{"formula": "NiRh3Cd2", "sg": "R-3m", "case": "(11-20) surface, no spin", "xc": "r2SCAN", "workfunction [eV]": 4.43}
{"formula": "LiBa3Zn4ScSi4TeO20", "sg": "C2", "xc": "r2SCAN", "calculated density [g/cm³]": 4.69, "signed distance to the hull of all other phases (positive above) [meV atom⁻¹]": 0, "atomisation energy per atom [eV atom⁻¹]": 5.45}
{"formula": "strontium antimonide (Sr₅Sb₃)", "sg": "P6₃/mcm", "xc": "r²SCAN+rVV10", "elongation of the equilibrium morphology": 1, "flatness of the Wulff polyhedron": 1.24, "largest {hkl} Wulff area fraction [%]": 28, "average surface energy γ_avg of the Wulff particle [J m⁻²]": 0.699, "formation energy of a 5-nanometer particle [eV atom⁻¹]": -1.027, "sphericity of the Wulff shape": 0.96}
{"formula": "Tb₆FeBi₂ intermetallic", "sg": "P6̄2m", "xc": "r²SCAN+rVV10", "remark": "4f moments left out; the magnetic order is undecided", "total magnetic moment per atom [μB per atom]": 0.00}
{"formula": "Ca32ZrTi7N32", "sg": "P1", "xc": "r²SCANh", "calculated bandgap [eV]": 2.47}
{"formula": "K6CdO4", "sg": "P63mc", "xc": "r²SCAN+rVV10", "formation energy per atom [eV atom⁻¹]": -1.31}
{"formula": "potassium molybdenum chloride (K₃Mo₂Cl₉)", "sg": "P6₃/m", "lab value": "volume = 25.91 Å³/atom (diffraction)", "xc": "r²SCAN+U+rVV10", "average volume per atom [Å³/atom]": 26.5}
{"formula": "Ba₆Pd intermetallic", "sg": "Pnma", "xc": "r2SCAN", "remark": "the magnetic order is undecided", "total magnetic moment per atom [μB per atom]": 0.09}
{"formula": "Mg5ZnO6", "sg": "C2/m", "xc": "HSE06", "calculated smallest direct band-gap energy E_g,dir [eV]": 5.90, "calculated density [g/cm³]": 4.18, "signed distance to the hull of all other phases (positive above) [meV atom⁻¹]": 19}
{"formula": "Fe₂CoAl intermetallic", "sg": "Immm", "xc": "r2SCAN", "average volume per atom [Å³/atom]": 11.8}
{"formula": "ZnMn3Te4", "sg": "P-43m", "case": "neutral Te vacancy, Te-rich", "xc": "r²SCAN+rVV10", "E_form [eV]": 3.63}
{"formula": "bismuth zirconium oxide (Bi₂Zr₄O₁₁)", "sg": "C2/c", "xc": "an optimally tuned hybrid (PBE-based)", "tuned short-range Hartree–Fock exchange fraction [%]": 25.1, "⟨r²⟩ − ⟨r⟩² of the Wannier function used for tuning [Å²]": 1.15}